La2PS (Pmmn) | r2SCAN+rVV10 | interband ε2 (0.5 eV): 5.5 | interband ε2 (0.75 eV): 1.5 | interband ε2 (1 eV): 0.57 | interband ε2 (1.25 eV): 0.30 | interband ε2 (1.5 eV): 0.25 | interband ε2 (2 eV): 1.1
Mn(OH)Br (P6_3mc) | r2SCAN+U+rVV10 | formation energy: -1.40 eV/atom
C2H3F2NO (P2_1/c) | r2SCAN+rVV10 | energy above hull: 193 meV/atom | cohesive energy: 4.44 eV/atom | density: 1.97 g/cm³
NdGaO3 (Pnma) | r2SCAN shifted to the HSE06 gap | refractive index at 589 nm (along a): 2.07 | refractive index at 589 nm (along b): 2.05 | refractive index at 589 nm (along c): 2.08
Cs2RbPa3S8 (P1) | HSE | computed least direct gap: 0.79 eV
CaRh5P2 (Immm) | r²SCAN | reflectance (450 nm): 55 % | reflectance (550 nm): 55 % | reflectance (633 nm): 59 % | reflectance (650 nm): 60 %
Cu3Au-type Zr3In | r²SCAN | volume: 22.3 Å³/atom [observed: volume 22.18 Å³/atom (diffraction)]
Li3Bi2PuSe6 (C2/m) | r2SCAN shifted to the HSE06 gap | computed onset above band gap: 0.79 eV | onset of direct absorption at 10 per μm: 3.46 eV | direct absorption at 589 nm: 0.00 per μm | efficiency of an ideal solar cell 0.5 μm thick by direct absorption: 7.8 %
AcTiTaO6 (C2) | r²SCAN | mean Bader charge (Ac): 2.42 e | mean Bader charge (Ti): 2.34 e | mean Bader charge (Ta): 2.99 e | mean Bader charge (O): -1.29 e
BaSnSiS4 (P2_1/m) | r2SCAN+rVV10 | distance to the next valence band: 0.35 eV
MgCuAl2 (Cmcm) | r²SCAN | elastic constant (C11): 154 GPa | elastic constant (C12): 34.6 GPa | elastic constant (C13): 71.3 GPa | elastic constant (C22): 169 GPa | elastic constant (C23): 53.2 GPa | elastic constant (C33): 144 GPa
La6CoCu2 (P2_1/c) | r²SCAN | formation energy: -0.04 eV/atom